Simulation summary

Task: estimate the r2SCAN+D4 result for the (110) surface of CuIn3 [P21/m] (3.5 Å film).
Answer: E$_{vac}$ − E$_{F}$ 4.1 eV

Task: estimate the PBEsol result for a neutral Ru vacancy (V$_{Ru}$) in RuNi$_{6}$Zn [P4/mmm, #123] (32 atoms per supercell, pure elements as reference) (remark: doubtful: the cells may be in different spin or electronic states, so their differences needn't come from the stated change).
Answer: energy of formation 1.2 eV

Q: What does PBEsol+DMFT give for a neutral Co vacancy (V$_{Co}$) in Ir$_{2}$CoAl$_{3}$ [P4/mmm, #123] (supercell size: 24 atoms)?
A: The largest screened d-shell local moment in the paramagnetic phase is 0.263 μ_B and the largest unscreened (instantaneous) d-shell local moment is 1.357 μ_B.

Q: What does r2SCAN give for Sn substituting for Al in Mn2AlB2 MAB phase [Cmmm] (1 in 5)?
A: The electronic density of states near the Fermi level (within about 0.4 eV) is 0.426 states/eV per atom.

Q: What does r2SCAN+SOC give for a S atom occupying a C lattice site (S$_{C}$) (site 1 of 4) in Hf$_{5}$ZrC$_{4}$N$_{2}$ [P3m1, #156] (1 of 16 replaced)?
A: The electronic density of states near the Fermi level (within about 0.4 eV) is 0.188 states/eV per atom.

Q: What does HSE06 give for the (100) surface of Ga2AsSb [Pmn21] (4.2 Å film)?
A: The mean nearest-neighbour distance is 2.463 Å, the extent of the slab's atomic coordinates along the surface normal is 3.022 Å and the smallest interatomic separation is 2.401 Å.

Q: What does PET-OMAD-S (machine-learned potential) give for Pd$_{3}$Au$_{5}$ [Cmmm, #65]?
A: The formation enthalpy is -0.1 eV per atom.

Task: estimate the HSE06 result for the (100) surface of MgZrN2 [Pnma] (9.6 Å film).
Answer: surface energy γ 1.5 J/m²

Task: estimate the r2SCAN+rVV10 result for a neutral O vacancy (V$_{O}$) (next to 2 Mn and 1 Ti) in TiMnO$_{4}$ [P2$_{1}$/c, #14] (supercell size: 36 atoms).
Answer: total spin moment m$_{s}$ of the cell 0.000 μ_B and largest atomic spin magnetic moment 3.177 μ_B

Task: estimate the optPBE-vdW result for Co$_{3}$Ni [P-6m2, #187].
Answer: net magnetic moment μ 1.3 μB/atom

Task: estimate the r2SCAN result for Ca$_{6}$Mg$_{5}$Al [Immm, #71].
Answer: unit-cell edge length a 5.531 Å, b 7.882 Å, c-axis length 16.61 Å, ρ$_{calc}$ 1.784 g/cm³, mean nearest-neighbour distance 3.342 Å and smallest interatomic separation 3.294 Å

Q: What does r2SCAN give for the (100) surface of LaZrSi [P4/nmm, #129] (4.3 Å slab)?
A: The surface energy γ is 1.2 J/m².

Task: estimate the r2SCAN+SOC result for Sc3Ir6Al2Ga19 [P1] (far pair) (remark: doubtful: it includes the strain energy of another functional's geometry).
Answer: pair interaction energy (negative = attractive) -0.293 eV

Q: What does HSE06 give for a Ga atom occupying an As lattice site (Ga$_{As}$) in Ni$_{5}$SiAs [P4/mmm, #123] (1 of 4 replaced)?
A: The electronic density of states near the Fermi level (within about 0.4 eV) is 0.242 states/eV per atom.

Task: estimate the vdW-DF-cx result for a neutral Se vacancy (4-fold site) in RbKSe5 [Cm] (28-atom cell, from the pure elements) (remark: doubtful: it includes the strain energy of another functional's geometry).
Answer: energy of formation 1.2 eV

Task: estimate the PBEsol result for BaRa$_{3}$F$_{8}$ [Pm-3m, #221].
Answer: compression modulus 58 GPa

Task: estimate the HSE06 result for neutral antisite Zn on the Co sublattice (Zn$_{Co}$) in ZrCoZn$_{4}$ [Pmma, #51] (24 atoms per supercell, pure elements as reference) (remark: doubtful: it includes the strain energy of another functional's geometry).
Answer: energy of formation 0.0 eV

Q: What does r2SCAN give for Ge substituting for Sb in InAlPSb [Pmc21] (1 in 8) (remark: doubtful)?
A: The substitution energy E$_{sub}$ is 0.6 eV.

Task: estimate the PBEsol result for dithallium telluride (Tl$_{2}$Te) [Cmcm, #63].
Answer: unit-cell edge length a 4.520 Å, b 7.799 Å, c-axis length 11.76 Å, ρ$_{calc}$ 8.597 g/cm³, mean nearest-neighbour distance 3.185 Å and mean Tl–neighbor distance (6 nearest neighbors) 3.301 Å

Task: estimate the HSE06 result for the (100) surface of InGa$_{3}$N$_{4}$ [I-42m, #121] (6.9 Å slab).
Answer: calculated smallest valence-to-conduction band gap at the same k-point 0.972 eV
Measurements on InGa3N4 (alloy, P63mc) find a band gap of 2.55 eV (film, 105 nm, 295 K, optical transmission).

Task: estimate the PBEsol result for Hf$_{4}$O$_{2}$N$_{3}$ [Cm, #8].
Answer: electronic density of states near the Fermi level (within about 0.4 eV) 0.219 states/eV per atom and ΔH$_{mix}$ relative to Hf$_{4}$O$_{5}$ (I4/m) and Hf$_{4}$N$_{5}$ (I4/m) -136.4 meV per atom

Q: What does HSE06 give for neutral antisite Li on the Sn sublattice (Li$_{Sn}$) (site 1 of 2) in NaLiSn$_{2}$Br$_{6}$ [R3, #146] (supercell size: 30 atoms) (remark: doubtful)?
A: The total spin moment m$_{s}$ of the cell is 1 μ_B and the largest atomic spin magnetic moment is 0.253 μ_B.

Q: What does r2SCAN give for Cl substituting for B in La3Pt9ZnB2 [P-3m1] (1 in 4)?
A: The substitution energy E$_{sub}$ is 0.8 eV.

Task: estimate the HSE12s result for the (010) surface of CsSnF2Br [Cm] (10.7 Å film) (remark: doubtful: it includes the strain energy of another functional's geometry).
Answer: surface energy γ 0.1 J/m²

Q: What does MACE-MPA-0 (machine-learned potential) give for Mn$_{6}$FeCo$_{3}$Ge$_{6}$ [P312, #149]?
A: The compression modulus is 111 GPa.

Task: estimate the r2SCAN result for the (100) surface of Mg$_{5}$In$_{2}$Ga [I4/mmm, #139] (6.7 Å slab).
Answer: E$_{vac}$ − E$_{F}$ 3.8 eV

Q: What does PBEsol give for NaGaSi [P6$_{3}$/mmc, #194]?
A: The Hill-averaged shear modulus G$_{H}$ is 26.51 GPa, the aggregate Young's modulus Y (VRH) is 64.79 GPa, the elastic stiffness constant C$_{11}$ is 148.2 GPa, the elastic stiffness constant C$_{12}$ is 40.80 GPa and the elastic stiffness constant C$_{13}$ is 6.87 GPa.

Task: estimate the PET-OMat-S (machine-learned potential) result for TaNb$_{2}$Mo$_{3}$ [Cmmm, #65].
Answer: compression modulus 214 GPa

Task: estimate the PBEsol result for a Sb atom occupying a Te lattice site (Sb$_{Te}$) (next to 1 Ga and 2 In) in a sheet of In$_{2}$Ga$_{4}$Te$_{3}$S$_{3}$ (16.7% Sb doping) (remark: doubtful).
Answer: E$_{vac}$ − E$_{F}$ 5.4 eV

Task: estimate the HSE06 result for a neutral Pb vacancy in PbSnS2 [P3m1] (36-atom cell).
Answer: electronic density of states near the Fermi level (within about 0.4 eV) 0.249 states/eV per atom

Q: What does HSE06 give for the (11-20) surface of Hf$_{3}$O [P6$_{3}$22, #182] (5.5 Å slab)?
A: The calculated energy gap is 0.0 eV.

Q: What does SCAN0 give for BaBi$_{2}$F$_{12}$ [P-1, #2]?
A: The calculated energy gap between occupied and unoccupied states is 5.931 eV.